Within r2SCAN shifted to the HSE06 gap, tripotassium hexafluorocuprate (K3CuF6) (No. 2) is found to have a photon energy hν at the 1 per micron onset of direct absorption of 4.38 eV, a theoretical onset energy in excess of the band gap E_g of 0.00 eV, a photon energy hν at the 10 per micron onset of direct absorption of 4.41 eV, a direct optical absorption coefficient α at λ = 589 nm of 0.00 per μm and an ideal solar cell efficiency for a 0.5 μm thick absorber with direct absorption only of 0.0 %. Within r2SCAN+rVV10, C8H8N2O2 (No. 2) is found to have an effective mass m_n* for electrons 10° away from [10−1] of 0.93 mₑ, an effective electron mass at 10° to the b* axis of 4.7 mₑ and an effective mass m_n* for electrons 7° away from [101] of 8.5 mₑ. Within r2SCAN, Au4SiSb (No. 2) is found to have an Au–Si nearest-neighbor distance of 2.48 Å and an Au–Sb nearest-neighbor distance of 2.75 Å. Within r2SCAN, Ca2Cu6P5 (No. 139) is found to have a maximum ρλ over the transport axes of 55.5 ×10⁻¹⁶ Ω m². Rh5InAl4 (P4/mmm) was studied in r2SCAN, where its Rh–Al nearest-neighbor distance equals 2.54 Å and its Rh–In nearest-neighbor distance equals 2.83 Å. beta-CsCoO2 was studied in HSE06, where its max. abs. magnetic moment per Co atom (within atomic spheres) equals 2.79 μ_B and its max. abs. magnetic moment per O atom (within atomic spheres) equals 0.37 μ_B. When it is measured, the ordered moment is 2.628 μB (for Co, 300 K, neutron powder diffraction). HfZrAsP (No. 186) was studied in r2SCAN, where its Zr quadrupolar coupling constant C_Q (absolute value) equals 12.0 MHz, its highest Zr NQR frequency equals 3.59 MHz, its V_zz at the As nucleus equals -0.61 ×10²¹ V/m², its As-site field-gradient asymmetry parameter equals 0.00, its As quadrupolar coupling constant C_Q (absolute value) equals 4.58 MHz and its highest As NQR frequency equals 2.29 MHz. Within r2SCAN+rVV10, InSnBi2 (P4/mmm) is found to have a band center ε_5p − E_F of occupied Sn states of -3.02 eV, a bismuth 6s occupation number per atom of 1.8, a band center ε_6s − E_F of occupied Bi states of -10.78 eV, a bismuth 6p occupation number per atom of 3.0 and a band center ε_6p − E_F of occupied Bi states of -2.87 eV.